DFT results

* Pb2HgSn3Se6 (space group No. 12), uniaxial [010] strain of -1%: DFT-HSE06 computed smallest direct gap 0.699 eV
* beta-HfNCl: DFT-r2SCAN computed smallest direct gap 2.869 eV [observed: smallest direct gap = 4.0 eV (powder, optical spectroscopy)]
* GaAl3BAs5 (space group No. 160): r2SCAN+SOC computed smallest direct gap 0.360 eV
* NbCoCuAl (space group No. 216): TPSS computed smallest direct gap 0.659 eV